[rigid-ion Morse (force field)] MgZnO2 (Cm): energy relative to the Pm ordering = 1.154 meV/atom
[MACE-MPA-0 (machine-learned potential)] silver(III) oxide (No. 43), (100)-plane biaxial strain: +1%: atomic volume = 13.6 A^3/atom [experiment: unstrained Ag2O3 (Fdd2): volume 12.36 Å³/atom (diffraction)]
[r2SCAN] InLiO2 (P63/mmc), on the lattice of YLiO2: conduction-band effective mass = 0.31 m_e
[r2SCAN] InAl4AsSb4 (No. 44): calculated lowest direct band-gap energy E_dir = 1.358 eV
[rev-vdW-DF2] Bi4Te3 (R-3m), on the lattice of Bi4Se3: calculated E_g = 0.00 eV
[HSE06] Pb2SnZnS4 (Pm): formation energy from the elements = -0.51 eV per atom
[PBEsol] Co2Ni3Pt5Cu6 (No. 1), P1-type order, 59% pairs of dissimilar atoms: calculated E_g = 0.00 eV
[r2SCAN] TaV2Si6 (No. 21), at 5 GPa: average DOS within approximately ±0.2 eV of the Fermi level = 0.439 states/eV per atom
[r²SCAN+rVV10] InB3N4 (Cm): v_t (polycrystal) = 3.737 km/s, Debye characteristic temperature from elastic data = 577.1 K
[OFR2] Ta2Al3 (No. 63): calculated E_g = 0.00 eV
[PBEsol] InGa2Al3N6 (No. 156), -2.25% equibiaxial strain in (0001), other strain components zero (remark: doubtful): mean electronic dielectric constant ε_∞ = 5.484, orientationally averaged refractive index in the long-wavelength limit = 2.342
[DD-r²SCANH] Ta2SnO6 (No. 15): calculated lowest direct band-gap energy E_dir = 3.610 eV
[WC] MgCdSeTe (No. 156): calculated lowest direct band-gap energy E_dir = 0.747 eV
[PET-OMat-S (machine-learned potential)] bismuth niobate (No. 36), [010] axis strained uniaxially by +1%: E(ε) − E(0) = 0.324 meV/atom, σ_uniaxial (tensile > 0) = 0.734 GPa
[PBEsol] SrCuSeF (No. 129): atomic volume = 17.6 A^3/atom [experiment: volume 18.25 Å³/atom (diffraction)]
[HSE06+D3] neon (No. 225), at 4.5 GPa (remark: doubtful): hole conductivity effective mass (directional harmonic mean) = 3.795 m_e
[r²SCAN+D3(BJ)-ATM] CCl2F3I (No. 64), [001] axis strained uniaxially by +2.4% (remark: doubtful): conduction-band effective mass = 3.12 m_e
[r2SCAN] UCo4Al (No. 216): average DOS within approximately ±0.2 eV of the Fermi level = 1.246 states/eV per atom
[HSE06+D3(BJ)] TiSn3SSe7 (P3m1) (remark: doubtful: it includes the strain energy of another functional's geometry): formation energy from the elements = -0.64 eV per atom
[MACE-MPA-0 (machine-learned potential)] La2OsRu2Ni (C2/m): G_VRH = 32.26 GPa, modulus of elasticity (Hill average) = 90.05 GPa, Hill-averaged Poisson ratio = 0.396, polycrystalline longitudinal sound velocity = 4.153 km/s, v_t (polycrystal) = 1.727 km/s, Debye characteristic temperature from elastic data = 219.3 K
[optPBE-vdW] MgZn3Se4 (C2/m), on the lattice of MgCd3Se4: calculated E_g = 0.62 eV
[EV93] NaGaAsH (No. 186): mean electronic dielectric constant ε_∞ = 7.272, orientationally averaged refractive index in the long-wavelength limit = 2.697
[OFR2] silicon phosphide (No. 186): average DOS within approximately ±0.2 eV of the Fermi level = 0.285 states/eV per atom, mean Fermi velocity ⟨v_F⟩ = 7.737 10⁵ m/s
[optB88-vdW] Nb4B2PtSe (P-6m2): calculated E_g = 0.00 eV
[PBEsol] NdCuO3 (No. 221): D_calc = 7.913 g/cm³, mean nearest-neighbour distance = 2.042 angstrom, a = 3.772 angstrom, mean distance between the neodymium site and the 12 closest atoms = 2.667 angstrom
[MS-PBEl] Ti2AlC MAX phase, uniaxial ε_[1-100] = -3%, ε_⊥ = 0: average DOS within approximately ±0.2 eV of the Fermi level = 0.357 states/eV per atom, E(ε) − E(0) = 13.15 meV/atom, σ_uniaxial (tensile > 0) = -10.14 GPa
[r2SCAN] Mg2Cd2Zn3S7 (No. 8): a = 28.38 angstrom, b-axis length = 3.947 angstrom, c-axis length = 5.599 angstrom, D_calc = 3.748 g/cm³, mean nearest-neighbour distance = 2.379 angstrom, conventional-cell β = 101.3 deg
[LDA] YGaF6 (No. 225): bulk modulus B = 106 GPa
[evGW0+BSE] CSe2 (Pa-3): lowest direct exciton binding energy = 2.534 eV, BSE refractive index at 589 nm = 1.865
[PBEsol+DMFT] VSn2 (P6422): maximum long-time d-shell magnetic moment in the paramagnetic phase = 0.803 Bohr magnetons, largest instantaneous d-shell magnetic moment = 2.181 Bohr magnetons, quasi-particle mass in units of the bare band mass = 1.742
[PBEsol] Na2MnSnO4 (No. 10), spin-unpolarized: average DOS within approximately ±0.4 eV of the Fermi level = 0.697 states/eV per atom, energy relative to the FM-initialized state = 1346 meV per Mn atom
[r2SCAN] Y3CoZn2 (No. 123): D_calc = 5.847 g/cm³, mean nearest-neighbour distance = 3.019 angstrom, a = 3.496 angstrom, c-axis length = 10.60 angstrom, mean distance between the cobalt site and the 8 closest atoms = 2.968 angstrom